CsCeCdSe3 (space group Cmcm) by DFT-PBEsol => spin moment at the Ce site 0.97 μB
cerium monosilicide (space group Pnma) by BEEF-vdW => spin moment at the Ce site 0.97 μB
CeRhIn5 (space group P4/mmm) by HSE06+D3 => spin moment at the Ce site 0.99 μB; vs observed: ordered moment = 0.75 μB (for Ce)
cerium hexaboride (space group Pm-3m) by LAK => spin moment at the Ce site 1.11 μB; vs observed: ordered moment = 0.7 μB (CaB6 type, for Ce, 1.3 K)
CeIn3 (space group Pm-3m) by PBE0 => spin moment at the Ce site 1.02 μB; vs observed: ordered moment = 0.65 μB (AuCu3 type, for Ce)
hexagonal dicerium trioxide by B3LYP => spin moment at the Ce site 0.93 μB
cerium tetraboride (space group P4/mbm) by r2SCAN+rVV10 => spin moment at the Ce site 0.14 μB
Tl2CeP2S7 (space group P2_1/c) by vdW-DF3-opt2 => spin moment at the Ce site 0.95 μB
skutterudite CeFe4P12 by vdW-DF-cx => spin moment at the Ce site 0.00 μB
tetragonal cerium dicarbide by DFT-PBEsol => spin moment at the Ce site 0.00 μB; vs observed: ordered moment = 1.74 μB (tetragonal, for Ce, 4.2 K)
cerium(III) nitride (space group Fm-3m) by HSEsol => spin moment at the Ce site 0.88 μB
Ce3Ga3Ge2O10S3 (space group P-62c) by rVV10 => spin moment at the Ce site 0.91 μB
CeCoIn5 (space group P4/mmm) by RPBE => spin moment at the Ce site 0.78 μB, spin moment at the Co site 0.10 μB
C15 Laves phase CeIr2 by revTPSS => spin moment at the Ce site 0.00 μB
CeNi2Al3 (space group P6/mmm) by r2SCAN0 => spin moment at the Ce site 0.99 μB
Ce15B8N25 (space group R-3c) by DFT-PBE => spin moment at the Ce site 0.33 μB
CeTe3 (space group Cmcm) by rVV10 => spin moment at the Ce site 0.81 μB
CeMoO4Cl (space group Pc) by AM05 => spin moment at the Ce site 0.54 μB, spin moment at the Mo site 0.04 μB
CeNiC2 (space group Amm2) by DFT-PBEsol => spin moment at the Ce site 0.00 μB; vs observed: ordered moment = 0.25 μB (orthorhombic CeNiC2 type, for Ce, neutron diffraction)
CeRu4Sb12 (space group Im-3) by r2SCAN0 => spin moment at the Ce site 1.04 μB
Ce7Ni3 (space group P6_3mc) by RPBE => spin moment at the Ce site 0.47 μB
Ce3Al (space group P63/mmc) by rev-vdW-DF2 => spin moment at the Ce site 0.50 μB
NaCeP2Se6 (space group P2_1/c) by revPBE => spin moment at the Ce site 1.00 μB
CeRu4P12 (space group Im-3) by revPBE => spin moment at the Ce site 0.00 μB
CeRu2Si2 (space group I4/mmm) by r2SCANh => spin moment at the Ce site 0.96 μB
Ce3Pd3Bi4 (space group I-43d) by revPBE => spin moment at the Ce site 0.49 μB
CePO4 (space group P21/c) by r2SCAN+D4 => spin moment at the Ce site 0.95 μB
CeWO4Cl (space group Pc) by revPBE => spin moment at the Ce site 0.92 μB
CeCu2Si2 (space group I4/mmm) by HSEsol => spin moment at the Ce site 0.96 μB; vs observed: ordered moment = 0.1 μB (for Ce, spin-density wave, stoichiometric, approximate, neutron scattering)
rock-salt cerium monosulfide by SCAN => spin moment at the Ce site 1.01 μB; vs observed: ordered moment = 0.57 μB (for Ce)
cubic Laves phase CePt2 by revPBE+D3 => spin moment at the Ce site 0.70 μB
CeRhAs (space group Pnma) by r2SCAN+rVV10 => spin moment at the Ce site 0.28 μB